WSSe, Br atom occupying a S lattice site in a sheet, 1 out of 12
functional: DFT-r2SCAN
remark: doubtful
vacuum work function: 3.6 eV

TiNbCN (R3m), (11-20) surface plane, slab thickness = 9.3 Å
functional: optB86b-vdW
vacuum work function: 3.8 eV

bcc K, (001) surface plane, slab thickness = 10.4 Å
functional: DFT-r2SCAN
vacuum work function: 2.2 eV
lab value: K (bcc, Im-3m): work function 2.15 eV (thermionic)

Cu2Sb (P4/nmm), (100) surface, 7.9 Å film
functional: DFT-PBEsol
vacuum work function: 4.8 eV

VSe2 (P-3m1), nanosheet, 4L
functional: rev-vdW-DF2
remark: not the ground state; doubtful
vacuum work function: 5.3 eV
lab value: VSe2 (P-3m1): work function 5 eV (film, 1 layer, 300 K, synchrotron photoemission)

HfSTe (P3m1), nanosheet, 3L
functional: vdW-DF-C09
remark: doubtful
vacuum work function: 4.8 eV

RuSeTe (Pmn21), (100) surface, 5.9 Å film
functional: optB86b-vdW
vacuum work function: 5.0 eV

RuB2 (Pmmn), (100) surface plane, slab thickness = 8.6 Å
functional: BLYP
vacuum work function: 4.7 eV

Ca2AgGa (Amm2), (010) surface plane, slab thickness = 6.1 Å
functional: DFT-PBEsol
vacuum work function: 3.2 eV

HfSiC2 (P3m1), (11-20) surface plane, slab thickness = 5.0 Å
functional: DFT-PBE
vacuum work function: 3.6 eV

TiN, (110) surface plane, slab thickness = 10.4 Å
functional: DFT-PBEsol
vacuum work function: 3.2 eV
lab value: TiN (Fm-3m): work function 4.5 eV

TaNbC2 (R-3m), (11-20) surface, 9.4 Å film
functional: WC
vacuum work function: 3.7 eV

YNi2Si2 (I4/mmm), (100) surface plane, slab thickness = 5.9 Å
functional: DFT-PBEsol
vacuum work function: 4.2 eV

Ag, (311) surface plane, slab thickness = 12.5 Å
functional: RPBE+D3
vacuum work function: 4.0 eV
lab value: Ag (Fm-3m): work function 4.7 eV (mean of literature values)

Ti, slab cut parallel to the (10-10) plane, roughly 13 Å in thickness, outermost Ti sites occupied by Nb
functional: WC
vacuum work function: 3.7 eV

HfTi2 (P-6m2), (11-20) surface plane, slab thickness = 11.6 Å
functional: PW91
vacuum work function: 3.8 eV

Si2CGe (Pmn2_1), (100) surface plane, slab thickness = 4.9 Å
functional: DFT-PBEsol
vacuum work function: 5.0 eV

BaNi2P2 (I4/mmm), (101) surface plane, slab thickness = 3.8 Å
functional: WC
vacuum work function: 4.1 eV

ordered Sn0.5Ge0.5Sb2Te4 (Cm), nanosheet, 2L
functional: DFT (LDA)
remark: doubtful
vacuum work function: 5.2 eV

TaNbN2 (Imm2), (100) surface, 4.4 Å film
functional: rev-vdW-DF2
vacuum work function: 4.2 eV

Ru2Ni (P-3m1), (11-20) surface, 6.6 Å film
functional: AM05
vacuum work function: 4.1 eV

Sr2Ag2AsPb (P-6m2), (11-20) surface plane, slab thickness = 7.1 Å
functional: PBE+D3(BJ)
vacuum work function: 3.8 eV

β-Nb2N (P-31m), (11-20) surface, 7.8 Å film
functional: DFT (LDA)
vacuum work function: 3.8 eV

PdSi (P2_13), (001) surface plane, slab thickness = 7.3 Å
functional: WC
vacuum work function: 4.6 eV